Calculated properties

Measurements on GaPO4 (P3121) find a volume of 12.74 Å³/atom (293 K, diffraction). When CrVO4-type GaPO₄ is calculated with HSE06, the atomic volume is 10.4 Å^3/atom. We ran r²SCAN on tetragonal BaSc₄Ti₂₂Tc₂₄ [P4/mmm] and found that its atomic volume is 16.6 Å^3/atom. Measurements on LuIn3 (Pm-3m) find a volume of 23.59 Å³/atom (diffraction). When cubic LuIn₃ [Pm-3m] is calculated with MS2, the atomic volume is 23.2 Å^3/atom. When hexagonal Hf₅Ti₂Sn₂N₆ [P-6m2] is calculated with r²SCAN, the atomic volume is 13.3 Å^3/atom. When KMg2PTe [C2/m] is calculated with r²SCAN, the atomic volume is 28.4 Å^3/atom. Measurements on In2Se3 (R-3m) find a volume of 27.85 Å³/atom (diffraction). When In2Se3 [Fddd] is calculated with r²SCAN+rVV10, the atomic volume is 26.0 Å^3/atom. We ran r²SCAN on monoclinic RuIrTe₄ [P2₁/c] and found that its atomic volume is 22.5 Å^3/atom. When cubic Tc₃As₇ [Im-3m] is calculated with r²SCAN+rVV10, the atomic volume is 16.7 Å^3/atom. We ran r²SCAN+U on rhombohedral NiTi(BO₃)₂ [R-3] and found that its atomic volume is 9.0 Å^3/atom. We ran LDA on monoclinic Hf₁₅NbGe₁₆ [Cm] and found that its atomic volume is 17.2 Å^3/atom. When orthorhombic WPt [Pmma] is calculated with OFR2, the atomic volume is 15.1 Å^3/atom. When tetragonal Sc₂MoO₆ [P4₂/mnm] is calculated with r²SCAN, the atomic volume is 11.7 Å^3/atom. We ran r²SCAN+D4 on rhombohedral Sc₂HfC₂Bi₂ [R-3m] and found that its atomic volume is 19.7 Å^3/atom. We ran r²SCAN on cubic Zr₄Ru₃Si [Im-3m] and found that its atomic volume is 17.6 Å^3/atom. We ran r²SCAN on hexagonal Zr₅CN₄ [P6₃/mmc] and found that its atomic volume is 12.3 Å^3/atom. We ran r²SCAN on orthorhombic La₂Ni₃PdSb₄ [Pccm] and found that its atomic volume is 20.8 Å^3/atom.